olivine Co$_2$SiO$_4$ by r²SCANh => net magnetic moment 0.2 μB per atom
CrOCl (space group Pmmn) by PBE+D3 (remark: in its own antiferromagnetic order) => net magnetic moment 0.0 μB per atom
orthorhombic CoB (space group Pnma) by DFT (LDA) => net magnetic moment 0.0 μB per atom
Ni2MnGa (space group Fm-3m) by optB86b-vdW => net magnetic moment 1.0 μB per atom [expt.: saturation moment per atom 1.05 μB]
1T-CrTe$_2$ (space group P-3m1) by AM05 => net magnetic moment 0.8 μB per atom [expt.: saturation moment per atom 0.5667 μB]